First-principles data

G₀W₀@r2SCAN (with r2SCAN's spin-orbit coupling added) run on F15 Mo1 Ta1 Te1 (P-3) finished: calculated G0W0+SOC direct band gap = 6.70 eV, calculated ΔEg (direct minus fundamental, SOC-corrected G0W0) = 0.04 eV
HSE06 run on Sr2ScO3F (P4/nmm) finished: calculated Eg^dir = 5.50 eV, calculated Eg (with SOC) = 5.22 eV; vs measured: Sr2ScO3F (K2MgF4-type layered perovskite, I4/mmm): band gap = 5.38 eV (powder, diffuse reflectance spectroscopy)
LDA run on Al1 Cu4 Sc1 (F-43m) finished: shear elastic modulus = 70 GPa, elastic modulus = 181 GPa
r2SCAN run on Li3 Nb1 Se4 (100) (Pna21) finished: surface energy per unit area = 0.2 J/m²
r2SCAN+rVV10 run on Li4CdTe3 (C2221) finished: K0 = 29 GPa
r2SCAN run on Ca3Mg2Ge2WO12 (I41/acd) finished: calculated energy band gap = 3.3 eV
r2SCAN run on InHf4S8 (F-43m) finished: volumetric mass density = 6.14 g/cm3, energy above the convex hull of competing phases = 106 meV/atom, E_coh per atom = 5.52 eV/atom, total density of states (TDOS) at EF = 0.54 per eV per atom
r2SCAN run on Ba1 S5 Si2 (I-42m) finished: ΔHf = -1.2 eV/atom
PBEsol run on Cr3Ir2Au2 (I4/mmm) finished: K0 = 212 GPa
r2SCAN+rVV10 run on Ni7 Ta2 Te1 (I4mm) finished: V/N = 14 Å³ per atom
r2SCAN+rVV10 run on Ag1 Ga1 P2 S6 (P-31c) finished: E_exf = 16.6 meV Å⁻²
the study of a defect (r2SCAN+rVV10, against HSE06's band edges) run on Dy1 K1 Te2 (R-3m), H at an interstitial site finished: E_f(defect) at EF = (EV + EC)/2 for the most favorable chemical potentials = 1.92 eV, defect formation energy of interstitial hydrogen in the +1 charge state for EF at the top of the valence band = 1.17 eV